At the r²SCAN level, Pt2InSe3 (P-3m1, no. 164) shows a cell volume per atom of 21.7 Å³ per atom.
At the r2SCANh level, ScGa7Al8As8P8 (P1, no. 1) shows a cell volume per atom of 21.8 Å³ per atom.
At the r²SCAN level, La2AuZn3 (Fmmm, no. 69) shows a cell volume per atom of 23.0 Å³ per atom.
According to r²SCAN, Ca8Nb7SbO24(O2)4 (P1, no. 1) has a cell volume per atom of 14.1 Å³ per atom.
According to r2SCAN+rVV10, Zn2AlO2N (Pca2_1, no. 29) has a cell volume per atom of 11.2 Å³ per atom.
At the GGA-PBEsol level, Co4GaGe3 (R3, no. 146) shows a cell volume per atom of 11.9 Å³ per atom.
Experiment gives Zr2N2S (P-3m1) a volume of 14.43 Å³/atom (diffraction). According to r²SCAN, Zr2N2S (P-3m1) has a cell volume per atom of 14.6 Å³ per atom.
According to r²SCAN, RaMn2P2 (I4/mmm, no. 139) has a cell volume per atom of 22.2 Å³ per atom.
According to r2SCAN+rVV10, Ba6SnNb4O18 (R-3m) has a cell volume per atom of 14.2 Å³ per atom.
At the r2SCAN+rVV10 level, Sc5S7 (C2/m, no. 12) shows a cell volume per atom of 19.1 Å³ per atom.
According to r²SCAN, CaRhBi (Pnma, no. 62) has a cell volume per atom of 23.1 Å³ per atom.
At the r2SCAN+rVV10 level, GeSb4Se7 (P-3m1, no. 164) shows a cell volume per atom of 26.3 Å³ per atom.
According to r²SCAN, CrAl7 (Fm-3m, no. 225) (spin polarisation off) has a cell volume per atom of 15.0 Å³ per atom.
According to r²SCAN, OsZn8Ge7As12P4 (P1, no. 1) has a cell volume per atom of 21.7 Å³ per atom.
According to r²SCAN, CaYO(BO3) (Pnma, no. 62) has a cell volume per atom of 12.8 Å³ per atom.
According to HSE06+D3, Hg3BeS4 (I-42m, no. 121) has a cell volume per atom of 21.4 Å³ per atom.
At the r²SCAN level, Pd3Au2Bi (P-3m1, no. 164) shows a cell volume per atom of 17.5 Å³ per atom.
According to r²SCAN, Sc16RuAl47 (I4/mmm, no. 139) has a cell volume per atom of 17.0 Å³ per atom.
At the r²SCAN level, Ag3PSe4 (Pmn21) shows a cell volume per atom of 24.4 Å³ per atom.
At the HSE06+D3 level, ZrTiS4 (P-3m1, no. 164) shows a cell volume per atom of 19.6 Å³ per atom.
At the r2SCAN+rVV10 level, Al4SnSb2Te (I-42m, no. 121) shows a cell volume per atom of 29.6 Å³ per atom.
When PbTiO3 (P4mm) is measured, the volume is 12.67 Å³/atom (158 K, diffraction). At the r2SCANh level, cubic PbTiO3 (Pm-3m) shows a cell volume per atom of 12.1 Å³ per atom.
According to r2SCAN+rVV10, Ca3SbBO3 (P6_3/mmc, no. 194) has a cell volume per atom of 18.0 Å³ per atom.
In the lab, RuGa (Pm-3m) shows a volume of 13.64 Å³/atom (diffraction). At the r²SCAN level, B2 RuGa shows a cell volume per atom of 13.5 Å³ per atom.
According to HSE, Sr4Sb2Te (I-42d) has a cell volume per atom of 35.7 Å³ per atom.
According to r²SCAN, Hf2TiN (P6_3/mmc, no. 194) has a cell volume per atom of 16.2 Å³ per atom.
At the r2SCAN+rVV10 level, NbSe5 (P-1, no. 2) shows a cell volume per atom of 25.6 Å³ per atom.
According to r²SCAN, Y16CuRu15O48 (P-1, no. 2) has a cell volume per atom of 11.4 Å³ per atom.
At the r2SCAN+rVV10 level, CaMgTe2O8 (P2/c, no. 13) shows a cell volume per atom of 12.5 Å³ per atom.
At the r2SCAN+rVV10 level, Sc5CN4 (I4/m) shows a cell volume per atom of 11.6 Å³ per atom.
At the GGA-PBEsol level, Zr7Pd16TlGa8 (Fm-3m, no. 225) shows a cell volume per atom of 16.2 Å³ per atom.
According to r²SCAN, Sc4AgAlSi4 (P4/m) has a cell volume per atom of 17.6 Å³ per atom.